| Formula | Symmetry | Case | Functional | Result | measured |
|---|---|---|---|---|---|
| Sc₂YN₃ | No. 164 | - | SevenNet-0 (machine-learned potential) | lowest optical phonon at the zone centre (negative if imaginary) 82.70 cm⁻¹ | - |
| rutile germanium dioxide | No. 136 | uniaxially strained by -1% along [100] | DFT (LDA) | theoretical band gap 2.02 eV | unstrained GeO2 (rutile, P42/mnm): band gap 4.68 eV (10 K, optical absorption) |